First-principles data

| Crystal | Space group | System | Method | Remark | Result | experimental value |
|---|---|---|---|---|---|---|
| tetragonal VMnGa intermetallic | I4mm, #107 | - | DFT (LDA) | - | density of states within about 0.2 eV of the Fermi level 1.025 states/eV per atom; mean Fermi velocity 2.136 10⁵ m/s; shear modulus (Hill average) 100.3 GPa; Young's modulus (Hill average) 261.1 GPa; elastic constant C11 346.3 GPa; elastic constant C12 163.1 GPa | - |
| cubic silver tin antimonide Ag$_2$SnSb | Fm$\bar{3}$m, #225 | - | DFT (LDA) | - | density of states within about 0.2 eV of the Fermi level 0.329 states/eV per atom; mean Fermi velocity 11.79 10⁵ m/s | - |
| thortveitite-type Co$_2$As$_2$O$_7$ | - | at 5 GPa | DFT (PBEsol) | - | lowest optical phonon at the zone centre (negative if imaginary) -96.23 cm⁻¹ | - |
| hexagonal rubidium lutetium telluride RbLuTe$_2$ | P6$_3$/mmc, #194 | - | DFT (PBEsol) | - | formation energy -1.30 eV/atom | - |
| BaCu4As2 | Cmmm | at 5 GPa | DFT (r2SCAN) | - | lowest optical phonon at the zone centre (negative if imaginary) 43.69 cm⁻¹ | - |
| tetragonal cesium silver magnesium telluride CsAgMgTe$_2$ | I$\bar{4}$m2, #119 | uniaxial strain ε = -1.5% along [100] | DFT (PBEsol) | - | static dielectric constant 10.6 | - |
| cubic CoIn$_4$ intermetallic | Pm$\bar{3}$m, #221 | - | DFT (PBEsol) | without LO-TO splitting | highest zone-center phonon frequency 289 cm-1 | - |
| triclinic O12 Sb3 Sn2 Ta1 | P1, #1 | - | hybrid DFT (HSE06) | - | hole mass (harmonic mean over directions) 1.345 m_e; energy of mixing from SnSb2O6 and SnTa2O6 in the C2/c structure -13.80 meV/atom | - |
| rhombohedral lanthanum iron nickel oxide La$_2$FeNiO$_6$ | R$\bar{3}$, #148 | - | PET-OMat-S (machine-learned potential) | - | volume 12.1 Å³/atom | - |
| hexagonal Hf2 N1 Se1 | P6$_3$/mmc, #194 | - | SevenNet-0 (machine-learned potential) | - | elastic constant C44 65.48 GPa; Poisson's ratio (Hill average) 0.323; longitudinal speed of sound in a polycrystal 4.684 km/s; transverse speed of sound in a polycrystal 2.395 km/s; elastic Debye temperature 320.0 K | - |
| monoclinic Ag4 Ge1 O6 Si1 | Cm, #8 | - | SCAN+rVV10 | doubtful: it includes the strain energy of another functional's geometry | formation energy -1.21 eV/atom | - |
| monoclinic Ag2 Ga2 Se1 Te3 | C2, #5 | - | DFT (PBEsol) | - | formation energy -0.26 eV/atom | - |
| tetragonal rubidium gallium telluride RbGaTe$_2$ | I4/mcm, #140 | - | DFT (PBEsol) | - | formation energy -0.67 eV/atom | - |
| tetragonal rubidium magnesium antimonide RbMgSb | P4/nmm, #129 | - | HSE12 | - | theoretical band gap 1.83 eV | - |
| tetragonal Ti$_3$Ag intermetallic | P4/mmm, #123 | - | rMS-RPBEl | - | density of states within about 0.2 eV of the Fermi level 1.025 states/eV per atom; mean Fermi velocity 1.928 10⁵ m/s | - |
| orthorhombic Cs1 H2 I1 | Pmmn, #59 | - | PBEsol+D3(BJ) | - | formation energy -0.95 eV/atom | - |
| cubic molybdenum nitride MoN$_2$ | Fd$\bar{3}$m, #227 | - | DFT (PBEsol) | - | lowest optical phonon at the zone centre (negative if imaginary) 70.04 cm⁻¹ | - |
| Ni2ScGe2 | I4/mmm | - | DFT (PBEsol) | - | lowest optical phonon at the zone centre (negative if imaginary) 96.09 cm⁻¹; resistivity from phonons at 300 K (in the basal plane) 33.52 μΩ cm; resistivity from phonons at 300 K (along c) 17.83 μΩ cm; electron-phonon coupling constant λ 0.493; electrons' mean free path at 300 K 4.354 nm | - |
| M-YTaO4 | C2/c | at 1.5 GPa | DFT (LDA) | - | theoretical band gap 4.05 eV | YTaO4 (C2/c) at ambient pressure: band gap 5.0 eV (transmittance) |
| hexagonal ScHf$_3$Nb$_2$ intermetallic | P$\bar{6}$2m, #189 | - | DFT (PBEsol) | - | lowest optical phonon at the zone centre (negative if imaginary) 55.10 cm⁻¹ | - |
| cubic Fe$_3$Rh intermetallic | Pm$\bar{3}$m, #221 | - | HSE12 | not the ground state | theoretical band gap 0.00 eV | - |
| Fe6ZnSi | P4/mmm | - | DFT (PBEsol) | - | formation energy -0.15 eV/atom | - |
| TlPN2 | Fd-3m | - | GAM | - | bulk modulus 178 GPa | - |
| tetragonal ordered Zr$_2$Ge$_{0.5}$Si$_{0.5}$ | I422, #97 | biaxially strained by -4.5% in the (100) plane | DFT (r2SCAN) | without LO-TO splitting | highest zone-center phonon frequency 352 cm-1 | - |
| orthorhombic Ni$_9$FeSn$_2$ intermetallic | Immm, #71 | - | DFT (LDA) | - | net magnetic moment 0.40 μB/atom | - |
| tetragonal zirconium palladium antimonide ZrPd$_6$Sb | P4/mmm, #123 | - | optB88-vdW | - | formation energy -0.56 eV/atom | - |
| Sr2Mg2Au2Si3Ge | C2 | - | DFT (PBEsol) | - | density of states within about 0.2 eV of the Fermi level 0.252 states/eV per atom | - |
| CsAlSeS | Ama2 | +0.5% uniaxial strain along [001] | MS2 | - | volume 36.5 Å³/atom | - |
| trigonal Y$_3$AuZn$_2$ intermetallic | P$\bar{3}$m1, #164 | - | DFT (PBEsol) | - | formation energy -0.53 eV/atom | - |
| monoclinic C1 O8 Si3 | C2, #5 | - | DFT (PBEsol) | - | mean electron effective mass 0.52 m_e | - |
| tetragonal calcium palladium rhodium phosphide CaPdRhP$_2$ | I$\bar{4}$m2, #119 | - | DFT (PBEsol) | - | formation energy -0.95 eV/atom | - |
| TaCu2 | I4/mmm | - | SevenNet-0 (machine-learned potential) | doubtful: it relaxed to a cell whose proportions differ from the given one's by over 8% | bulk modulus 128 GPa | - |